DFT results

Calculations on BeSiAs$_2$ (space group No. 160) with PBE yield an energy of formation of -0.15 eV per atom. Calculations on Ba$_3$B (space group No. 193) with PET-OMat-S (machine-learned potential) (remark: doubtful: it includes the strain energy of another functional's geometry) yield an energy of formation of 0.40 eV per atom. Calculations on ZrTiS$_2$Se$_2$ (space group No. 164) with PBEsol (remark: doubtful: it includes the strain energy of another functional's geometry) yield an energy of formation of -1.31 eV per atom. With PBE, we obtain for TiHf$_2$NbO$_8$ (space group No. 3) (remark: doubtful: it includes the strain energy of another functional's geometry) an energy of formation of -3.11 eV per atom. Calculations on Y2CoSn8 (space group P4/mmm) with r²SCAN+rVV10 yield an energy of formation of -0.28 eV per atom. Calculations on MgMn4S6 (space group R-3) with PET-OMat-S (machine-learned potential) yield an energy of formation of -0.69 eV per atom. Calculations on Ti$_3$IrSi$_4$ (space group No. 6) with PBEsol yield an energy of formation of -0.71 eV per atom. With PBE, we obtain for ordered Hg$_{0.5}$Cd$_{0.5}$Te (space group No. 216) an energy of formation of -0.33 eV per atom. Calculations on LiBeAs (space group No. 129) with PET-OMat-S (machine-learned potential) yield an energy of formation of -0.49 eV per atom. With LDA, we obtain for niggliite (PtSn) (remark: doubtful: it includes the strain energy of another functional's geometry) an energy of formation of -0.50 eV per atom. As measured, it has a formation enthalpy of -117 kJ/mol (give or take 0.022, at 298 K, by direct calorimetry). Calculations on SnPbSSe (space group P3m1) with SevenNet-l3i5 (machine-learned potential) yield an energy of formation of -0.44 eV per atom. Calculations on MgSiF$_6$ (space group No. 123) with rev-vdW-DF2 yield an energy of formation of -3.11 eV per atom.